With r²SCAN+rVV10, we obtain for Ba3Sn2O5(OH)4 (C2/m) a mean atomic volume of 12 Å³/atom. With PBE, we obtain for cubic GdHgPd$_{2}$ (Fm$\bar{3}$m, cubic) a mean atomic volume of 20 Å³/atom. Calculations on trigonal CuRu$_{2}$ (P$\bar{3}$m1, trigonal) with PBE yield a mean atomic volume of 13 Å³/atom. With r²SCAN+U, we obtain for tetragonal MgO$_{6}$V$_{2}$ (I4/mmm, tetragonal) a mean atomic volume of 28 Å³/atom. Measurements on MgO6V2 (C2/m) find a volume of 11.28 Å³/atom (diffraction). Calculations on hexagonal RbSn$_{2}$ (P6$_{3}$/mmc, hexagonal) with r2SCAN yield a mean atomic volume of 39 Å³/atom. Calculations on monoclinic AuCuI$_{6}$Rb$_{2}$ (C2/m, monoclinic) with HSEsol yield a mean atomic volume of 40 Å³/atom. Calculations on monoclinic F$_{2}$O$_{10}$Si$_{4}$V$_{3}$ (C2/m, monoclinic) with r²SCAN+rVV10 yield a mean atomic volume of 12 Å³/atom. Calculations on orthorhombic F$_{2}$Hg$_{2}$O (Cmcm, orthorhombic) with r2SCAN yield a mean atomic volume of 14 Å³/atom.